Measurements on SrHfO3 (Pnma) find a density of 7.6 g/cm³ (orthorhombic perovskite) and a = 5.765, b = 8.134, c = 5.752 Å (powder, neutron diffraction, on the paper's own axes).
Q: What does DFT-r2SCAN give for orthorhombic perovskite strontium hafnate (space group #62)?
A: The crystallographic density Dx is 7.689 g/cm³, the mean nearest-neighbour (NN) spacing is 2.167 Å, the a-axis lattice constant is 5.780 Å, the b-axis length is 8.147 Å, the lattice constant c is 5.762 Å and the shortest distance between hafnium and a neighbouring atom is 2.073 Å.

Q: What does PET-MAD-S 1.6 (machine-learned potential) give for C1 Hf5 N4 (space group #166) (uniaxial strain ε = +1.5% along [1-100])?
A: The average volume per atom is 12 Å³ per atom.

Q: What does DFT-PBE give for murdochite-type Ni6MnO8 (space group #225) (uniaxial strain ε = -0.5% along [110]) (remark: not the ground state)?
A: The crystallographic density Dx is 6.019 g/cm³, the mean nearest-neighbour (NN) spacing is 2.011 Å, the shortest center-to-vertex distance in the Ni coordination polyhedron is 2.094 Å, the maximum first-shell Ni–neighbour separation r_max is 2.111 Å and the average lateral strain is 0.171 %.

Task: estimate the DFT-PBE result for FeSe (iron selenide) (space group #194) (non-spin-polarized).
Answer: calculated energy band gap 0.0 eV

Task: estimate the DFT-PBEsol result for CdZnO2 (space group R3m) (on the lattice of MgZnO2).
Answer: lowest Γ-point phonon frequency excluding acoustic modes (imaginary reported as negative) -44.66 1/cm

In the lab, TaSi2 (P6422) shows a volume of 14.47 Å³/atom (diffraction).
Q: What does DFT-PBEsol give for TaSi2 (tantalum disilicide) (space group #191)?
A: The average volume per atom is 14 Å³ per atom.

As measured, SiO2 (phase not stated) has a band gap of 9.0 eV (indirect).
Q: What does GW (G0W0@PBE) give for β-cristobalite silica (space group #122)?
A: The calculated energy band gap is 8.7 eV.

Q: What does SevenNet-0+D3(BJ) (machine-learned potential) give for Ge1 O4 Si1 (space group #186)?
A: The formation energy is -2.2 eV atom⁻¹.

Measurements on unstrained HfO2 (monoclinic, P21/c) find a band gap of 6.0 eV (approximate).
Q: What does DFT-PBE give for m-hafnium oxide (uniaxial strain ε = -1% along [010])?
A: The calculated energy band gap is 4.1 eV.

Task: estimate the DFT-PBEsol result for ScGaO3 (space group C2/m) (on the lattice of InGaO3).
Answer: me* 0.42 m_e

Task: estimate the rev-vdW-DF2 result for Pt2 Sb2 Sn1 Te6 (space group #160) ((0001) in-plane biaxial strain of -1%).
Answer: strain along the (0001) plane normal 1.470 %

Q: What does MACE-MPA-0 (machine-learned potential) give for Mn2FePtNi4 (space group Pmm2) (-1.5% biaxial strain in the (010) plane)?
A: The ΔE vs. the undeformed cell is 4.909 meV atom⁻¹ and the mean in-plane stress σ∥ (positive = tensile) is -4.426 GPa.

Q: What does DFT-PBE give for La1 Li3 (space group #123)?
A: The average volume per atom is 27 Å³ per atom.

Q: What does DFT-PBE give for TiSiO4 (titanium orthosilicate) (space group #82) ((110) in-plane biaxial strain of +0.5%)?
A: The a-axis lattice constant is 5.615 Å, the lattice constant c is 7.991 Å, the crystallographic density Dx is 1.845 g/cm³, the mean nearest-neighbour (NN) spacing is 1.664 Å, the shortest center-to-vertex distance in the Ti coordination polyhedron is 1.812 Å and the maximum first-shell Ti–neighbour separation r_max is 1.812 Å.

Q: What does DFT-PBEsol give for B1 Ga1 N1 Sb1 (space group #160)?
A: The average volume per atom is 15 Å³ per atom.

Task: estimate the DFT (LDA) result for LiOH (space group P4/nmm) (-1% biaxial strain in the (001) plane).
Answer: me* 0.68 m_e

Q: What does PET-OMat-S (machine-learned potential) give for HgZnTe2 (space group P-4m2) (-4.5% uniaxial strain along [001], other dimensions held) (remark: without LO-TO splitting)?
A: The highest optical phonon frequency at Γ is 172 1/cm.

Task: estimate the DFT-PBE result for Cu1 Fe1 P1 (space group #189) (at 2 GPa).
Answer: average volume per atom 12 Å³ per atom

Task: estimate the DFT-PBEsol result for Co2 Ni2 Ru1 Si10 (space group #160) ((0001) in-plane biaxial strain of +1.2%).
Answer: strain along the (0001) plane normal -1.146 %

Q: What does MACE-MPA-0 (machine-learned potential) give for C4 Pb1 Si3 (space group #156) (ε = +1.5% along [11-20], all other strain components zero)?
A: The ΔE vs. the undeformed cell is 2.828 meV atom⁻¹ and the uniaxial stress (+ tensile, − compressive) is 4.776 GPa.

Q: What does SevenNet-0 (machine-learned potential) give for Fe2 Pt3 (space group #166) ((0001) in-plane biaxial strain of -0.5%)?
A: The average volume per atom is 14 Å³ per atom.

Task: estimate the TPSS result for Al1 As1 In2 Sb2 (space group #22) ((001) in-plane biaxial strain of -1.5%).
Answer: density of states within about 0.2 eV of the Fermi energy 0.416 states/eV per atom and mean in-plane stress σ∥ (positive = tensile) -1.671 GPa

Task: estimate the PET-OMat-S (machine-learned potential) result for Cu1 Ni2 Sn1 (space group #38).
Answer: G_VRH 51.56 GPa and Hill-averaged Young's modulus 138.6 GPa

Q: What does DFT-r2SCAN give for C1 Ge2 Si4 (space group #8) ((010)-plane biaxial strain: -3%, cell clamped out of plane)?
A: The density of states within about 0.4 eV of the Fermi energy is 0.057 states/eV per atom.